Calculated properties

α-Sc by DFT-r2SCAN -> isotropic Young's modulus 91.7 GPa, isotropic Poisson's ratio 0.232, elastic constant C12 43.2 GPa, elastic constant C13 21.2 GPa, elastic constant C33 123 GPa, elastic constant C44 35.4 GPa [measured: Young's modulus = 74.4 GPa (CRC handbook value), Poisson's ratio = 0.27 (polycrystal, 298 K), C12 = 39.7 GPa (295 K, measured values compiled by Hearmon), C13 = 29.4 GPa (α, close-packed hexagonal, single crystal, 300 K), C33 = 106.9 GPa (α, hcp, 300 K), C44 = 27.7 GPa (295 K, measured values compiled by Hearmon)]
bismuthinite (Bi₂S₃) (Pnma) by DFT-r2SCAN -> isotropic Young's modulus 33.5 GPa, isotropic Poisson's ratio 0.299, elastic constant C11 28.6 GPa, elastic constant C12 15.9 GPa, elastic constant C13 13.5 GPa, elastic constant C33 58.0 GPa [measured: Young's modulus = 41.5 GPa]
Bi12 O20 Ti1 (I23) by DFT-r2SCAN -> isotropic Young's modulus 81.2 GPa, elastic constant C11 126 GPa, elastic constant C33 126 GPa, elastic constant C44 23.6 GPa, elastic constant C66 23.6 GPa [measured: C11 = 112 GPa (295 K, piezoelectric resonance), C44 = 25 GPa (295 K, piezoelectric resonance)]
fcc Au by DFT-r2SCAN -> isotropic Young's modulus 53.4 GPa, elastic constant C11 168 GPa, elastic constant C12 146 GPa, elastic constant C13 146 GPa, elastic constant C33 168 GPa [measured: Young's modulus = 79 GPa (fcc, 293 K, annealed), C11 = 192.3 GPa (single crystal, 300 K, adiabatic), C12 = 157 GPa (single crystal, 298 K, adiabatic)]
fcc Ir (Fm-3m) by DFT-r2SCAN -> isotropic Young's modulus 594 GPa, elastic constant C11 637 GPa, elastic constant C12 253 GPa, elastic constant C13 253 GPa, elastic constant C33 637 GPa, elastic constant C44 278 GPa [measured: Young's modulus = 510 GPa (298 K, annealed), C11 = 580 GPa (fcc, 298 K), C12 = 242 GPa (fcc, 298 K), C44 = 268.82 GPa (single crystal, 298 K)]